Simulation summary

With PET-MAD-S 1.6 (machine-learned potential), we obtain for IrCuAl2 (P4/mmm) a volume of 13.2 Å³/atom. Calculations on a sheet of Ge4SSeTe2 (Pm) (1 layer) with rev-vdW-DF2 yield a calculated band gap of 0.58 eV. With LDA, we obtain for the (001) surface plane of moganite (SiO₂) (13.7 Å thick film) (remark: doubtful: it includes the strain energy of another functional's geometry) a surface energy of 2.33 J/m2. When SiO2 (amorphous) is measured, the mean surface energy is 0.26 J/m² (296 K, total surface energy (enthalpy), heat of solution). With PET-OMat-S (machine-learned potential), we obtain for KFe₂As₂ (I4/mmm, #139) a volume of 20.0 Å³/atom. Calculations on Sc substituting for Y in YAlO₃ (Imma, #74) (1 in every 8 substituted) with GGA-PBE yield a substitution energy of 0.82 eV. With r2SCAN+rVV10, we obtain for a sheet of SnO (Pmn2₁, #31) (number of layers: 1) a cleavage energy of 0.36 J/m2. Calculations on the (11-20) surface of Co2AsI (P-6m2) (10.8 Å film) with r²SCAN yield a work function of 4.61 eV. Calculations on Ta₅As₄ (I4/m, #87) with GGA-PBEsol yield a lattice constant a of 9.787 Å, a lattice constant c of 3.390 Å, a density of 12.32 g/cm³, a mean distance to the nearest neighbour of 2.637 Å and a mean distance from As to its 6 nearest neighbours of 2.675 Å. Experimentally, it has a = 9.797, c = 3.43 Å (single crystal, diffraction). Calculations on Ta3NbN4 (C2) with r²SCAN yield a density of 13.25 g/cm³, a mean distance to the nearest neighbour of 2.216 Å, a lattice constant a of 4.109 Å, a lattice constant b of 10.27 Å, a lattice constant c of 4.109 Å and a β of the conventional cell of 90.03 °. Calculations on Si substituting for In (4-fold site) in In₂CS (R3m, #160) (1 in every 26 substituted) with r²SCAN (remark: doubtful) yield a substitution energy of 0.61 eV. Calculations on Se substituting for Cl in KZn₂BO₃Cl₂ (R32, #155) (1 in every 8 substituted) with GGA-PBEsol yield a calculated widest gap near the Fermi level of 2.970 eV and a calculated gap between filled and empty levels of 0.000 eV. Experimentally, undoped KZn2BO3Cl2 (R32) has an optical gap of 6.39 eV (UV absorption). With rev-vdW-DF2, we obtain for a neutral Te vacancy defect in TaMoS₂Te₂ (P6̄m2, #187) (24-atom simulation cell) a density of states within about 0.4 eV of the Fermi level of 0.366 states/eV per atom.